perovskite LaNiO3 (R-3c, No. 167)
functional: DFT (PBE)
average DOS within approximately ±0.2 eV of the Fermi level: 0.380 states/eV per atom

InGaSb2 (P3m1)
functional: DFT (PBE)
cell volume per atom: 33 Å3/atom

HfWO4 (Pc, No. 7)
functional: DFT (PBE)
shortest center-to-vertex distance in the Hf coordination polyhedron: 2.055 Å
largest Hf–ligand distance in the first coordination shell: 2.186 Å

HfZr (P-6m2), +3% biaxial strain in the (0001) plane, other dimensions held
functional: DFT (PBE)
average DOS within approximately ±0.2 eV of the Fermi level: 0.922 states/eV per atom
⟨v_F⟩: 3.238 10⁵ m/s
elastic strain energy: 27.87 meV per atom
mean in-plane normal stress in the tension-positive convention: 6.092 GPa

CdGa2O4 (Cc, No. 9), using the PbGa2O4 cell parameters
functional: mBJ
computed minimum vertical band gap: 3.811 eV
expt.: unstrained CdGa2O4 (Fd-3m): band gap = 3.5 eV (powder, diffuse reflectance)

Ca3PSb (Pmm2, No. 25), (010) plane strained biaxially by -1.5%
functional: DFT (PBE)
elastic strain energy: 2.624 meV per atom
mean in-plane normal stress in the tension-positive convention: -0.768 GPa

Cs2TaNbO6 (Fm-3m)
functional: DFT (PBEsol)
modulus of rigidity (Hill average): 122.0 GPa
Young's modulus (Voigt–Reuss–Hill average): 300.6 GPa
elastic modulus C11: 366.0 GPa
elastic modulus C12: 96.94 GPa
elastic modulus C44: 114.4 GPa

InAlSe3 (R-3c)
functional: PW91
remark: doubtful: it includes the strain energy of another functional's geometry
E_form: -0.5 eV atom⁻¹